Simulation summary

- Na3Sr3Sb2Bi (P-62m), (10-10) surface, 14.2 Å film: HSE06 theoretical minimum direct band gap 0.832 eV
- ordered PbSe0.5Te0.5 (I41/amd, no. 141), (100) facet, 6.3 Å film: HSE06 theoretical minimum direct band gap 1.679 eV [experimental value: bulk PbSe0.5Te0.5 (alloy, Fm-3m): band gap = 0.3 eV (300 K, optical gap)]